{"compound": "CaInSeS", "space_group": "R3m", "method": "DFT-PBEsol", "calculated band gap [eV]": 0.0}
{"compound": "CePtSi", "space_group": "I41md", "method": "DFT-PBEsol", "calculated band gap [eV]": 0.0, "measured": "band gap = 0 eV (a metal, no gap)"}
{"compound": "SrCaPb", "space_group": "Pnma", "system": "under +1.2% shear between [010] and [001]", "method": "r2SCANh", "calculated band gap [eV]": 0.9}
{"compound": "Sn2H2Cl4", "space_group": "P21/c", "system": "under biaxial strain of -1% in the (001) plane", "method": "PBE0", "calculated band gap [eV]": 5.1}